ordered In0.25Al0.75N (Pm, no. 6), biaxially strained by +2% in the (010) plane, cell otherwise fixed
functional: PET-OMAD-S (machine-learned potential)
E(ε) − E(0): 11.73 meV per atom
mean in-plane stress σ∥ (positive = tensile): 7.813 GPa

SrLi2GeS2Se2 (C2, no. 5), (001) biaxial strain, ε = +2%
functional: GGA-PBEsol
calculated bandgap energy: 1.44 eV

NaCaLaBr6 (P3, no. 143), (11-20) biaxial strain, ε = -2.25%
functional: HSE
calculated Eg^dir: 4.896 eV

Ca3Se2Te (P-3m1, no. 164)
functional: r²SCAN
Debye temperature from elastic wave velocities: 308.1 K

AuCu2Ag (Pmmm, no. 47)
functional: MN15-L
mean carrier speed at the Fermi energy: 11.28 10⁵ m/s

ordered RhCd0.5Hg1.5 (Cmmm, no. 65), uniaxial [010] strain of +3%, laterally clamped
functional: HISS+SOC
calculated bandgap energy: 0.00 eV

CdI2-type hafnium diselenide, uniaxial strain ∥ [11-20]: -1.5%
functional: r2SCAN+D3(BJ)
cell parameter a: 3.738 Å
lattice parameter c: 6.215 Å
crystallographic density Dx: 7.497 g/cm³
mean nearest-neighbour (NN) spacing: 2.653 Å
minimum first-shell distance around Se: 2.653 Å
distance from Se to its farthest first-shell neighbor: 2.666 Å
expt.: unstrained HfSe2 (C6, P-3m1): a = 3.733, c = 6.146 Å; unstrained HfSe2 (P-3m1): density 7.46 g/cm³

NaAlPoTe (Ima2, no. 46)
functional: r²SCAN
enthalpy of formation: -0.71 eV per atom

V2B (I4/mcm, no. 140)
functional: GGA-PBEsol
calculated bandgap energy: 0.00 eV

BaPO3 (Fm-3m, no. 225)
functional: r²SCAN
lowest q = 0 optical phonon frequency ν_opt (minus sign if imaginary): -498.6 cm^-1

ZrMo2Si6 (C222, no. 21)
functional: HSE
enthalpy of formation: -0.49 eV per atom

Bi2InTe2Se2Cl (Cm, no. 8)
functional: r²SCAN
remark: doubtful: it relaxed to a cell whose proportions differ from the given one's by over 8%
average high-frequency dielectric constant: 11.22
n_avg (long-wavelength limit, mean over directions): 3.350

MgZnPbSnS4 (P2/m, no. 10)
functional: SCAN0
calculated bandgap energy: 1.19 eV

BiAsSe3 (R3m, no. 160)
functional: HSE06+D3(BJ)
average volume per atom: 24.3 Å³ per atom

B20 ruthenium monosilicide, uniaxial strain ∥ [110]: -1%
functional: r²SCAN
lowest q = 0 optical phonon frequency ν_opt (minus sign if imaginary): 166.4 cm^-1

LuNi (Pm-3m, no. 221), fixed ScNi cell
functional: DFT-LDA
net magnetization: 0.00 μ_B/atom

ordered Ga0.25Sc0.25In0.5N (C2/m, no. 12)
functional: r²SCAN
calculated bandgap energy: 1.34 eV

Y2GeSi2 (Immm, no. 71)
functional: r²SCAN
electron-phonon coupling constant λ: 0.327
mean free path of electrons at 300 K: 9.275 nm

CdP2 (cadmium diphosphide) (P63/mmc, no. 194)
functional: MACE-MPA-0 (machine-learned potential)
remark: doubtful: it relaxed to a cell whose proportions differ from the given one's by over 8%
average volume per atom: 26.2 Å³ per atom
expt.: CdP2 (Pna21): volume 23.07 Å³/atom (diffraction)

tilasite (CaMgAsO4F)
functional: r2SCAN+D3(BJ)-ATM
average volume per atom: 12.0 Å³ per atom
expt.: volume 12.11 Å³/atom (diffraction)

ordered Hg0.5Zn0.5Te (I-42d, no. 122)
functional: HSE
calculated bandgap energy: 0.95 eV

MnPtH6 (R-3, no. 148)
functional: LDA+U
electron effective mass: 0.77 m_0

scheelite-type YVO4 (I41/a)
functional: r²SCAN
remark: without LO-TO splitting
maximum zone-center phonon frequency (no LO-TO splitting): 848 cm^-1
expt.: highest zone-centre phonon 829 cm⁻¹ (Raman)

IrNi2InB (P4/mmm, no. 123)
functional: GGA-PBEsol
electronic density of states near the Fermi level (within about 0.4 eV): 0.468 states/eV per atom